Simulation summary

Crystal	Space group	Case	Method	Remark	Result	lab value
Ge₂SiN₄	No. 6	neutral V_Ge center (site 4 of 4), 28-atom simulation cell	r2SCAN+D3(BJ)	-	maximum local spin moment 0.731 μB	-
CuCrS2	R3m	-	PBEsol+U	-	maximum local spin moment 2.880 μB	ordered moment 2.37 μB (for Cr, by neutron diffraction)
Heusler Co₂NiGe	No. 225	-	GGA-PBEsol	-	maximum local spin moment 1.017 μB	-
body-centered tetragonal lithium boronitride	-	C_N center, 1/8 substitution	RPBE	-	maximum local spin moment 0.186 μB	-
Li₂CuW₂O₈ (lithium copper tungsten oxide)	No. 2	-	RPBE	-	maximum local spin moment 0.613 μB	ordered moment 0.65 μB (for Cu, at 1.5 K, by neutron diffraction, on a polycrystal)
CuCr₄AlTe₈ (copper chromium aluminum telluride)	No. 119	-	GGA-PBE	-	maximum local spin moment 2.977 μB	-
cobaltous chloride	No. 12	-	r2SCAN+rVV10	-	maximum local spin moment 2.597 μB	CoCl2 (rhombohedral, R-3m): ordered moment 3.1 μB (for Co, neutron diffraction)
ordered Zn₀.₅Cd₀.₅Al₂O₄	No. 216	neutral V_Al center, 28-atom simulation cell	LDA	-	maximum local spin moment 0.460 μB	-
Ba2MnO3	C2/c	(001) surface, 6.3 Å film	GGA-PBE	not the ground state	maximum local spin moment 3.539 μB	-
HfTaTiRuO₈	No. 2	-	LAK	-	maximum local spin moment 0.859 μB	-
Na₂CeYSe₄ (sodium cerium yttrium selenide)	No. 12	(010) surface plane, 4.2-Å-thick slab	r²SCAN	-	maximum local spin moment 0.976 μB	-
SrEuMg₄Sb₄ (strontium europium magnesium antimonide)	No. 10	-	GGA-PBEsol	-	maximum local spin moment 6.844 μB	-
Cr₃CoS₄Br₄	-	sheet	GGA-PBE	-	maximum local spin moment 2.682 μB; ΔE_mix vs. isostructural 2D CrSBr and 2D CoSBr 25.72 meV per atom	-
O3-type NaCrS2	R-3m	(11-20) surface, 3.5 Å film	HSEsol	-	maximum local spin moment 2.837 μB	-
ZnInAlS₄ (zinc indium aluminum sulfide)	No. 82	Ge_In center, 1/5 substitution	LDA	-	maximum local spin moment 0.170 μB	-
NiGaS2Br2	-	sheet	HSE	doubtful: a missing or small moment may come from starting with too little spin, or none	maximum local spin moment 0.001 μB	-
CaCuF₄ (calcium copper fluoride)	No. 140	-	revPBE+D3	-	maximum local spin moment 0.680 μB	-
CuAlSnO4	Imma	-	GGA-PBE	-	maximum local spin moment 0.131 μB	-
manganous oxide	No. 166	-	r2SCAN+rVV10	-	maximum local spin moment 4.159 μB	ordered moment 4.7 μB (NaCl type, rhombohedrally distorted, for Mn)
La2TiBiO6	R3	-	GGA-PBE	-	maximum local spin moment 0.121 μB	-
Zn₁₅PS₁₄	No. 8	-	LDA	doubtful	maximum local spin moment 0.000 μB	-
Cu2CoSnS4	I-42m	-	r²SCAN	-	maximum local spin moment 2.248 μB	-
VNiSi (vanadium nickel silicide)	No. 216	-	GGA-PBE	-	maximum local spin moment 0.866 μB	-
Li₅SbO₅	No. 12	neutral V_Li center (site 1 of 3), 44-atom simulation cell	r²SCAN	-	maximum local spin moment 0.104 μB	-